At the the Hubbard-I limit (on PBEsol, with multiplets scaled to measurement) level, Sm$_{4}$MgCu [F$\bar{4}$3m] shows a height of the empty 4f level above the Fermi level of 0.64 eV and a valence of the lanthanide in the Hubbard-I limit of 3.
According to the Hubbard-I limit (on PBEsol, with multiplets scaled to measurement), CaSm$_{3}$C [Pm$\bar{3}$m] has a height of the empty 4f level above the Fermi level of 1.02 eV and a valence of the lanthanide in the Hubbard-I limit of 3.
At the the Hubbard-I limit (on PBEsol, with multiplets scaled to measurement) level, Sm2CuIn3 [Pmm2] shows a height of the empty 4f level above the Fermi level of 0.69 eV and a valence of the lanthanide in the Hubbard-I limit of 3.
At the the Hubbard-I limit (on PBEsol, with multiplets scaled to measurement) level, SmAuAs$_{2}$ [Pnma] shows a height of the empty 4f level above the Fermi level of 1.45 eV and a valence of the lanthanide in the Hubbard-I limit of 3.
According to the Hubbard-I limit (on PBEsol, with multiplets scaled to measurement), Sm$_{3}$ZrSb$_{5}$ [P6$_{3}$/mcm] has a height of the empty 4f level above the Fermi level of 0.92 eV and a valence of the lanthanide in the Hubbard-I limit of 3.
At the the Hubbard-I limit (on PBEsol, with multiplets scaled to measurement) level, SmInSn$_{2}$ [P4/mmm] shows a height of the empty 4f level above the Fermi level of 0.67 eV and a valence of the lanthanide in the Hubbard-I limit of 3.
At the the Hubbard-I limit (on PBEsol, with multiplets scaled to measurement) level, Sm$_{3}$Ir$_{2}$Si$_{2}$ [Cmcm] shows a height of the empty 4f level above the Fermi level of 1.32 eV and a valence of the lanthanide in the Hubbard-I limit of 3.
According to the Hubbard-I limit (on PBEsol, with multiplets scaled to measurement), Sm$_{3}$ReC [Pmmm] has a height of the empty 4f level above the Fermi level of 1.04 eV and a valence of the lanthanide in the Hubbard-I limit of 3.
At the the Hubbard-I limit (on PBEsol, with multiplets scaled to measurement) level, Sm$_{5}$CuBi$_{3}$ [Pnma] shows a height of the empty 4f level above the Fermi level of 0.54 eV and a valence of the lanthanide in the Hubbard-I limit of 3.
At the the Hubbard-I limit (on PBEsol, with multiplets scaled to measurement) level, Sm$_{3}$TlC [Pm$\bar{3}$m] shows a height of the empty 4f level above the Fermi level of 1.39 eV and a valence of the lanthanide in the Hubbard-I limit of 3.
At the the Hubbard-I limit (on PBEsol, with multiplets scaled to measurement) level, SmAgSb$_{2}$ [P4/nmm] shows a height of the empty 4f level above the Fermi level of 1.07 eV and a valence of the lanthanide in the Hubbard-I limit of 3.
According to the Hubbard-I limit (on PBEsol, with multiplets scaled to measurement), SmBiPo [P4/nmm] has a height of the empty 4f level above the Fermi level of 0.35 eV and a valence of the lanthanide in the Hubbard-I limit of 3.